Simulation summary

MACE-MPA-0 (machine-learned potential) gives orthorhombic NbGe2 (space group Pnma) a volume of 17.2 Å³/atom.

r²SCAN0 gives GeSe2 (space group Fdd2) (+5.4% shear strain between [100] and [010]) a calculated band gap of 3.34 eV. Experimentally, unstrained GeSe2 (amorphous) has an optical gap of 2.25 eV.

GGA-PBEsol gives tetragonal NiZn3 (space group I4/mmm) (on the lattice of NiAu3) a mean Fermi velocity of 7.540 10⁵ m/s and a largest spin moment on one atom of 0.000 μB.

HSE predicts that tetragonal Cu2MnGeS4 (space group I-42m) (+1% biaxial strain in the (001) plane) has a largest spin moment on one atom of 4.454 μB. Experiment gives unstrained Cu2MnGeS4 (Pmn21) an ordered moment of 4.3 μB (for Mn, neutron diffraction).